{"formula": "Na2La2Ti3O10", "sg": "I4/mmm", "case": "at 8 GPa", "xc": "r2SCAN meta-GGA", "electron effective mass [m_e]": 0.60}
{"formula": "CdZnS₂", "sg": "P3m1, no. 156", "case": "uniaxial strain ∥ [0001]: -1.2%", "xc": "GGA-PBEsol", "lattice constant a [Å]": 3.953, "lattice constant c [Å]": 6.453, "density [g/cm³]": 4.601, "mean distance to the nearest neighbour [Å]": 2.368, "shortest distance from Cd to its first shell of neighbours [Å]": 2.480, "longest distance from Cd to its first shell of neighbours [Å]": 2.504}
{"formula": "rock-salt CrN", "xc": "GGA-PBE", "remark": "not the ground state", "volume [Å³/atom]": 9, "experiment": "volume 8.92 Å³/atom (diffraction)"}
{"formula": "Cd2HgSe3", "sg": "P3m1", "xc": "GGA-PBE", "bulk modulus [GPa]": 45}
{"formula": "HfGe₂SiO₈", "sg": "Pm, no. 6", "case": "in the unit cell of HfSn₂SiO₈", "xc": "GGA-PBEsol", "mean distance to the nearest neighbour [Å]": 1.945, "mean distance from the Ge site to its 6 nearest neighbours [Å]": 2.001}
{"formula": "CsPd₂F₅", "sg": "Imma, no. 74", "case": "+0.75% (001) biaxial strain", "xc": "GGA-PBE", "longest distance from Cs to its first shell of neighbours [Å]": 3.331, "strain normal to the (001) plane [%]": -0.736}
{"formula": "ilmenite-type ZnGeO₃", "xc": "PBEsol+U", "computed smallest direct gap [eV]": 2.792}
{"formula": "Sr₂CaTi₂O₇", "sg": "I4mm, no. 107", "case": "uniaxial strain ∥ [001]: +1.5%", "xc": "MACE-MPA-0 (machine-learned potential)", "energy relative to the unstrained cell [meV/atom]": 1.747, "uniaxial stress, positive in tension [GPa]": 2.846}
{"formula": "Hf3TiO8", "sg": "Cmmm", "xc": "GGA-PBE", "remark": "doubtful: it includes the strain energy of another functional's geometry", "energy relative to the Immm order [meV/atom]": -0.801}
{"formula": "SnGe₃I₈", "sg": "P6̄m2, no. 187", "xc": "rev-vdW-DF2", "electron effective mass [m_e]": 0.76}
{"formula": "HgZnS₂", "sg": "R3m, no. 160", "case": "+3% (0001) biaxial strain", "xc": "HSE06@PBE", "computed band gap [eV]": 1.2}
{"formula": "MnCoNi₆", "sg": "P4/mmm, no. 123", "case": "uniaxial strain ∥ [001]: -1%", "xc": "GGA-PBEsol", "volume [Å³/atom]": 11}
{"formula": "Sr₂TaSnO₆", "sg": "P4/mmm, no. 123", "case": "pressurized to 2.5 GPa", "xc": "GGA-PBE", "remark": "doubtful: the k-mesh, or the interpolation on it, may be too coarse", "lattice constant a [Å]": 4.095, "lattice constant c [Å]": 8.270, "density [g/cm³]": 6.838, "mean distance to the nearest neighbour [Å]": 2.195, "shortest distance from Ta to its first shell of neighbours [Å]": 1.983, "longest distance from Ta to its first shell of neighbours [Å]": 2.047}
{"formula": "corderoite (Hg₃S₂Cl₂)", "sg": "I2₁3, no. 199", "xc": "r2SCAN meta-GGA", "computed smallest direct gap [eV]": 2.450, "experiment": "optical gap 3.2 eV"}
{"formula": "CoAgSi₂", "sg": "Pmn2₁, no. 31", "xc": "PET-OMat-S (machine-learned potential)", "remark": "without LO-TO splitting", "highest zone-center phonon [cm-1]": 430}
{"formula": "ZrSn3S8", "sg": "C2/m", "case": "-0.5% uniaxial strain along [010]", "xc": "PBE+D3(BJ)", "lattice constant a [Å]": 23.93, "lattice constant b [Å]": 3.637, "lattice constant c [Å]": 6.377, "density [g/cm³]": 4.352, "mean distance to the nearest neighbour [Å]": 2.565, "shortest distance from S to its first shell of neighbours [Å]": 2.553}
{"formula": "HfTi₃Si₄", "sg": "Pm, no. 6", "case": "[100], [010] shear strain component = +0.75%", "xc": "DFT-LDA", "density of states within about 0.4 eV of the Fermi level [states/eV per atom]": 0.371, "energy relative to the unstrained cell [meV/atom]": 0.433, "shear stress [GPa]": 1.242}
{"formula": "PbSiGe₂", "sg": "R3m, no. 160", "xc": "r2SCAN meta-GGA", "volume [Å³/atom]": 26}
{"formula": "GaN", "case": "(112̄0) plane strained biaxially by +3%, remaining dimensions unchanged", "xc": "HSE06@PBE", "computed band gap [eV]": 2.6, "experiment": "unstrained GaN (wurtzite, P63mc): band gap 3.44 eV (300 K)"}
{"formula": "WMoS3Se", "sg": "P3m1", "xc": "DFT-LDA", "volume [Å³/atom]": 18}
{"formula": "H₄CoO₂BrCl", "sg": "Cm, no. 8", "case": "AFM, alternating (110) planes", "xc": "AM05", "largest spin moment on one atom [μB]": 2.424}
{"formula": "Cu₂AgSn", "sg": "Fm3̄m, no. 225", "xc": "r2SCAN meta-GGA", "remark": "doubtful", "formation energy [eV/atom]": 0.1}
{"formula": "Mn₅FeGe₂", "sg": "Amm2, no. 38", "xc": "r2SCAN meta-GGA", "lattice constant a [Å]": 4.368, "lattice constant b [Å]": 5.523, "lattice constant c [Å]": 9.259, "density [g/cm³]": 7.074, "mean distance to the nearest neighbour [Å]": 2.664}
{"formula": "GaInAsBi", "sg": "R3m, no. 160", "xc": "PET-OMAD-S (machine-learned potential)", "formation energy [eV/atom]": -0.1}